DFT results

* 1T-PdSe2, at 2 GPa: rVV10 volume 20.5 A^3/atom [observed: PdSe2 (Pbca) at ambient pressure: volume = 21.20 Å³/atom (diffraction)]
* Ag3Co2Ti3 in P-62m: DFT-PBEsol volume 14.6 A^3/atom
* SnGaAl5 in P4/mmm: DFT-PBEsol volume 19.0 A^3/atom
* SnCa6O8 in Fm-3m: r2SCAN+D3(BJ) volume 14.3 A^3/atom
* Ru2CuAl in Pmmm: DFT (LDA) volume 12.6 A^3/atom
* scheelite-type MoPbO4, at 9 GPa: B3LYP volume 14.1 A^3/atom [observed: MoPbO4 (I41/a) at ambient pressure: volume = 14.90 Å³/atom (diffraction)]
* ZnCu2V in P4/mmm: DFT-PBEsol volume 12.2 A^3/atom
* MoNa2O2S2 in C2/c: HISS (remark: doubtful: it relaxed to a cell whose proportions differ from the given one's by over 8%) volume 21.4 A^3/atom
* NiCu in Pm-3m: hybrid DFT (HSE06) volume 11.5 A^3/atom
* Sn3ZrO8 in Pmmm: DFT (r2SCAN) volume 12.4 A^3/atom
* Ga2Cu2SSe3 in C2: optPBE-vdW volume 22.1 A^3/atom
* AsNO in Cc: PBE0 volume 15.1 A^3/atom
* InVO4 in Cmcm, -0.8% uniaxial strain along [100]: PET-OMat-S+D3(BJ) (machine-learned potential) volume 13.9 A^3/atom [observed: unstrained InVO4 (Cmcm): volume = 13.53 Å³/atom (diffraction)]
* Rb2AsPSe6 in Imm2: hybrid DFT (HSE06) volume 34.2 A^3/atom
* PtLa4 in P2/m: PET-OMat-S (machine-learned potential) volume 35.7 A^3/atom
* Ba3STe2 in P-3m1: DFT-PBEsol volume 38.3 A^3/atom
* ScCdAsSe in R3m: DFT-PBEsol (remark: doubtful: it relaxed to a cell whose proportions differ from the given one's by over 8%) volume 27.8 A^3/atom
* PtS2Cl2 in C2/m, +2.4% uniaxial strain along [010]: vdW-DF-cx volume 20.6 A^3/atom
* Be2Cd4STe5 in P3m1: DFT (r2SCAN) volume 29.5 A^3/atom
* Cd3S2Te in Imm2: DFT (r2SCAN) volume 28.3 A^3/atom
* ordered Hf0.5Zr0.5O2 in Pmn2_1, -3% uniaxial strain along [100]: DFT (r2SCAN) volume 9.9 A^3/atom
* SnCdPb2Se4 in R3m, -1.6% uniaxial strain along [0001]: DFT (r2SCAN) volume 27.1 A^3/atom
* Mg5STe4 in R3m: DFT-PBEsol volume 31.0 A^3/atom
* ordered Ge0.5Si0.5C in P-6m2, +1.5% uniaxial strain along [1-100]: r2SCAN+D3(BJ) volume 15.1 A^3/atom
* Al2SSe2 in Cc, -1% biaxial strain in the (010) plane: DFT (LDA) volume 22.5 A^3/atom
* Al2NbTi3C2 in P3m1: hybrid DFT (HSE06) volume 13.8 A^3/atom
* Al2CuNi in Cm: DFT (r2SCAN) volume 12.4 A^3/atom
* Lu4CS3 in I4/mmm: DFT (r2SCAN) volume 18.4 A^3/atom
* MgHgZn2Se4 in P-4m2, -3% biaxial strain in the (001) plane: WC volume 24.4 A^3/atom
* RuW2Ta3 in Cmm2: DFT (r2SCAN) volume 16.5 A^3/atom
* Al2Ga3TlSb6 in P3m1: HISS volume 29.7 A^3/atom
* Zn3PI3 in Pm, -2.4% uniaxial strain along [100]: DFT-PBEsol volume 28.5 A^3/atom